{"compound": "HfSSe", "space_group": "#156", "system": "(0001) biaxial strain, ε = +3%", "method": "GW (G0W0@LDA)", "computed Eg^dir [eV]": 2.301}
{"compound": "m-Ni4B3", "method": "DFT (PBEsol)", "density of electronic states g(E) within roughly 0.4 eV on either side of the Fermi level [states/eV per atom]": 0.431}
{"compound": "Zr2SrBaO6", "space_group": "#38", "system": "under uniaxial strain of +2.4% in the [001] direction", "method": "DFT (PBEsol)", "energy difference ΔE with respect to the unstrained lattice [meV per atom]": 4.830, "uniaxial stress (+ tensile, − compressive) [GPa]": 4.430}
{"compound": "Lu2YTiO6", "space_group": "#155", "method": "SevenNet-l3i5+D3(BJ) (machine-learned potential)", "lowest ω_opt(Γ) (< 0 if imaginary) [cm^-1]": -222.0}
{"compound": "Li8GeO6", "space_group": "#185", "experiment": "volume 9.37 Å³/atom (diffraction)", "method": "r2SCAN meta-GGA", "volume per atom [Å3/atom]": 9.2}
{"compound": "B1 aluminium nitride", "experiment": "bulk modulus 295 GPa (powder, diamond anvil cell equation of state)", "method": "r2SCAN meta-GGA", "bulk modulus B [GPa]": 278}
{"compound": "elpasolite Rb2NaYF6", "space_group": "Fm-3m", "method": "r2SCAN meta-GGA", "remark": "doubtful", "harmonic mean of the directional hole effective masses [m₀]": 4.545}
{"compound": "GaIn3Sc3N7", "space_group": "#160", "system": "(0001) biaxial strain, ε = +2.25%", "method": "PET-OMAD-S (machine-learned potential)", "volume per atom [Å3/atom]": 11.9}